Simulation summary

With DFT-PBEsol, we obtain for Be2 Cl1 Ga1 N2 (space group P-6m2) (at the lattice parameters of Be2LuN2Cl) an effective mass of electrons of 0.23 m_0. With PET-OMat-S (machine-learned potential), we obtain for ordered Sn1.5Ge0.5C (space group P63mc) (-2.25% equibiaxial strain in (0001)) an energy difference ΔE with respect to the unstrained lattice of 2.554 meV per atom and an average in-plane stress (tensile positive) of -0.762 GPa. Calculations on LaYSc2O6 (space group P-3m1) with DFT-r2SCAN yield an effective mass of electrons of 0.96 m_0. Calculations on the sodium thallium iron fluoride NaTl2FeF6 (space group Fm-3m) with PBE+U yield a heat of formation of -2.5 eV atom⁻¹. Calculations on cubic antiperovskite Li3OCl with DFT-PBEsol yield an average volume per atom of 11 Å³/atom. Calculations on ordered Ge0.5Si0.5O2 (space group I41md) (+1% equibiaxial strain in (001)) with HSE06@PBE yield a calculated direct band gap of 4.872 eV. With DFT-PBEsol, we obtain for the gallium chloride Ga4Cl7 (space group R-3m) (at a pressure of 6 GPa) a hole eff. mass (directional harmonic avg.) of 1.431 m_0. With DFT-r2SCAN, we obtain for wurtzite InSb an average volume per atom of 35 Å³/atom. When InSb (F-43m) is measured, the volume is 33.85 Å³/atom (diffraction). With DFT-PBE, we obtain for GdScF6 (space group P-3m1) a mass density of 4.638 g/cm³, an average nearest-neighbour interatomic distance of 2.191 Å, an a-axis lattice constant of 3.916 Å, a c-axis lattice parameter of 8.523 Å and a ⟨dNN⟩ (Gd site, 8-fold coordination) of 2.309 Å. Calculations on the rubidium potassium vanadium oxide RbK2VO4 (space group P-1) with PBE+U yield a magnetic moment of 0.0 μB per atom. With DFT-PBEsol, we obtain for GeBiInTe4 (space group I-4m2) an average volume per atom of 32 Å³/atom. Calculations on Br1 Si2 Y3 (space group P-3m1) with DFT (LDA) yield a DOS near EF (about ±0.2 eV) of 0.334 states/eV per atom. With DFT-PBE, we obtain for H4CoO2BrCl (space group Cm) (spins ferromagnetic) a magnetic moment of 0.3 μB per atom. With DFT-PBE, we obtain for the Ag-Cu-Sn compound Ag5CuSn2 (space group Pm) (-2% uniaxial strain parallel to [010]) a DOS near EF (about ±0.4 eV) of 0.259 states/eV per atom. Calculations on chalcopyrite CuAlS2 (space group I-42d) (+2% uniaxial strain parallel to [100]) with DFT-PBEsol yield a calculated direct band gap of 1.541 eV. Measurements on unstrained CuAlS2 (I-42d) find a band gap of 3.5 eV (optical absorption and thermoreflectance). Calculations on the sodium rhenium molybdenum oxide Na2ReMoO6 (space group R-3) with DFT-PBEsol yield a DOS near EF (about ±0.2 eV) of 0.271 states/eV per atom. Calculations on Al3 As2 In1 P2 (space group P3m1) with optB88-vdW yield an effective mass of electrons of 0.13 m_0. Calculations on C1 N1 Zr2 (space group R-3m) with DFT-r2SCAN yield an average volume per atom of 13 Å³/atom. With MACE-MPA-0 (machine-learned potential), we obtain for In6 N1 P3 Sb2 (space group P3m1) an average volume per atom of 28 Å³/atom. Calculations on TaNbSb2O10 (space group Pm) (-0.75% biaxial strain in the (100) plane) with DFT-PBEsol yield an a-axis lattice constant of 3.883 Å, a b-axis lattice constant of 3.798 Å, a c-axis lattice parameter of 12.93 Å, a mass density of 5.902 g/cm³, an average nearest-neighbour interatomic distance of 1.911 Å and a shortest O–neighbor distance in the first coordination shell of 1.845 Å. Calculations on ordered Cd0.5Hg0.5Te (space group P-4m2) (+2% equibiaxial strain in (100)) with DFT-PBE yield a lowest zone-center optical phonon frequency (negative if imaginary) of 19.81 1/cm. With SevenNet-0 (machine-learned potential), we obtain for the Ag-Cu-Al compound AgCuAl2 (space group P3m1) a lowest zone-center optical phonon frequency (negative if imaginary) of 65.88 1/cm. Calculations on the titanium vanadium cobalt silicide TiV2Co20Si6 (space group Fm-3m) with DFT-PBE yield an a-axis lattice constant of 11.02 Å. Calculations on the Ag-Cu compound Ag2Cu3 (space group R-3m) with DFT-PBEsol yield a DOS near EF (about ±0.2 eV) of 0.283 states/eV per atom. Calculations on F1 H1 Y1 (space group F-43m) with DFT-PBE yield a lowest zone-center optical phonon frequency (negative if imaginary) of 282.7 1/cm. With PET-OMat-S (machine-learned potential), we obtain for the barium hafnium oxide Ba2HfO4 (space group I4/mmm) an average volume per atom of 17 Å³/atom. Calculations on YAl2N3 (space group P-3m1) (on the lattice of YSc2N3) with DFT-PBE yield a C11 of 210.8 GPa, a C12 of 58.66 GPa, a C13 of -17.07 GPa, a C33 of 304.0 GPa and a C44 of 44.48 GPa. Calculations on the Ag-Y-Zn-In compound AgY2Zn8In (space group Pmmm) with PET-MAD-S 1.6 (machine-learned potential) yield a heat of formation of -0.3 eV atom⁻¹. With DFT-PBEsol, we obtain for C1 Hf1 N2 Ti2 (space group I4mm) (+1.2% equibiaxial strain in (001)) a strain along the (001) plane normal of -0.515 %. Calculations on the strontium calcium platinum oxide SrCaPt6O8 (space group Pm-3) with DFT-PBE yield a heat of formation of -1.0 eV atom⁻¹. With DFT-PBE, we obtain for Ga4AlAsPSb3 (space group P1) (P1 order with 60% unlike pairs) an energy difference ΔE with respect to the P1 arrangement having 80% dissimilar-atom pairs of 1.150 meV per atom. With DFT (LDA), we obtain for Pb7Bi4Se13 (space group C2/m) a calculated Eg of 0.3 eV. Measurements on Pb7Bi4Se13 (C2/m) find a band gap of 0.29 eV (monoclinic).